Simulation summary

Within PET-OMAD-S (machine-learned potential), LiHfPtTl (F-43m) is found to have a longitudinal speed of sound in a polycrystal of 3.729 km/s, a transverse speed of sound in a polycrystal of 1.851 km/s and an elastic Debye temperature of 240.3 K.

Within DFT (PBEsol), Nb3Fe3Ni3In2Ga (Imm2) is found to have a net moment of 0.41 μB/atom.

Within DFT (r2SCAN), YZr4O9 (P1) (at 7.5 GPa) is found to have a lattice constant a of 5.140 Å, a lattice constant b of 5.963 Å, a lattice constant c of 6.260 Å, a density of 6.005 g/cm³, a mean distance to the nearest neighbour of 2.091 Å and a shortest distance from O to its first shell of neighbours of 2.021 Å.

Within DD-RSH-CAM, YNbO4 (F-43m) is found to have a theoretical band gap of 9.05 eV. When YNbO4 (C2/c) is measured, the band gap is 4.1 eV (powder, absorption edge and luminescence excitation).